Simulation summary

TiSnS4 (space group I-4), -3% uniaxial strain along [001]; PET-OMAD-S (machine-learned potential); volume: 25.8 Å³ per atom
tetragonal Ba2ZrTiO6 (space group No. 123); SevenNet-l3i5 (machine-learned potential); volume: 14.3 Å³ per atom
orthorhombic W2MoVS8 (space group No. 25), -1% uniaxial strain along [001]; GFN1-xTB (tight binding); volume: 16.4 Å³ per atom
MoNbSe4 (space group P-6m2), at 2 GPa; PBE+D3(BJ); volume: 19.6 Å³ per atom
hexagonal ordered Mg0.5Zn0.5O (space group No. 187), -2.25% biaxial strain in the (10-10) plane; r²SCAN+D3(BJ); volume: 10.8 Å³ per atom
cubic barium stannate, +1.5% biaxial strain in the (111) plane; DFT-PBE; volume: 14.9 Å³ per atom; vs measured: unstrained BaSnO3 (Pm-3m): volume = 13.87 Å³/atom (diffraction)
hexagonal ordered Ge0.5Si0.5C (space group No. 187); rVV10; volume: 15.7 Å³ per atom
tetragonal KLaZr2O6 (space group No. 121), at 4.5 GPa; DFT-PBE; volume: 13.8 Å³ per atom
orthorhombic copper aluminum disulfide (CuAlS2) (space group No. 38); DFT (LDA); volume: 16.6 Å³ per atom; vs measured: CuAlS2 (I-42d): volume = 18.57 Å³/atom (diffraction)
monoclinic In7GaNSb7 (space group No. 8); PET-OMat-S (machine-learned potential); volume: 32.4 Å³ per atom
HfWO4 (space group Pc); SevenNet-l3i5 (machine-learned potential); volume: 11.7 Å³ per atom
rhombohedral sodium niobate (NaNbO3) (space group No. 160), -0.75% biaxial strain in the (0001) plane; PW91; volume: 12.6 Å³ per atom; vs measured: unstrained NaNbO3 (Pbcm): volume = 11.88 Å³/atom (diffraction)